In<sub>2</sub>TeSe, 2D slab; DFT-LDA (remark: doubtful); ionization potential 5.4 eV
orthorhombic ZnSiN<sub>2</sub> [Pna2<sub>1</sub>]; HSE06@PBE; calculated smallest direct gap 4.987 eV
Mn<sub>3</sub>Ga [Pm-3n], +1% axial strain in the [111] direction; r2SCAN meta-GGA; net moment 2.9 μB per atom [experiment: unstrained Mn3Ga (D022, I4/mmm): saturation moment per atom 0.26 μB]
HfWCo<sub>2</sub> [P4/mmm]; WC; volume 14 Å³ per atom
Mo [Im-3m]; DFT (PBEsol); volume 15 Å³ per atom [experiment: volume 15.57 Å³/atom (diffraction)]
ice XI (H<sub>2</sub>O); r²SCAN+D3(BJ); energy of formation -1.1 eV per atom [experiment: H2O (ice, P63/mmc): formation enthalpy -70.4 kcal/mol, or -1.02 eV/atom (273 K, at 0 C, from gaseous H2 and O2)]
LaSbN<sub>2</sub>Cl<sub>2</sub> [Pmm2]; PBE+D3(BJ); volume 22 Å³ per atom
BiGeSbTe4, 2D sheet; PET-OMAD-S (machine-learned potential); lowest optical phonon at the zone centre (negative if imaginary) 31.46 cm⁻¹